PdPb2 [I4/mcm] by r2SCAN+rVV10 → V/N 23.1 Å^3/atom; vs observed: volume 22.95 Å³/atom (diffraction)
gupeiite (Fe3Si) by MACE-MPA-0 (machine-learned potential) → V/N 11.2 Å^3/atom; vs observed: volume 11.34 Å³/atom (diffraction)
HfZr2TiO8 [I-42m] by SevenNet-l3i5+D3(BJ) (machine-learned potential) → V/N 11.1 Å^3/atom
GeSi7 [P-43m] by GFN1-xTB (tight binding) → V/N 22.3 Å^3/atom
zinc-blende InP [F-43m], +2% biaxial strain in the (001) plane by DFT (PBE) → V/N 27.0 Å^3/atom; vs observed: unstrained InP (F-43m): volume 25.41 Å³/atom (diffraction)
ZrPtSi [Pnma] by r2SCAN+D3(BJ) → V/N 16.1 Å^3/atom; vs observed: volume 16.17 Å³/atom (295 K, diffraction)
NbWS2Se2 [P3m1] by DFT-LDA → V/N 18.7 Å^3/atom
4H-SnS2 by PBE+D3(BJ) → V/N 22.6 Å^3/atom
B3 TiC by DFT (PBE) → V/N 13.2 Å^3/atom; vs observed: TiC (Fm-3m): volume 10.13 Å³/atom (diffraction)
AlB3N2As2 [Imm2] by r2SCAN+D3(BJ) → V/N 15.0 Å^3/atom
SiGe [I-4m2], -2.4% biaxial strain in the (001) plane by GFN1-xTB (tight binding) → V/N 22.5 Å^3/atom
TaNb2P3 [Cm], -4.5% uniaxial strain along [010] by DFT (PBEsol) → V/N 15.3 Å^3/atom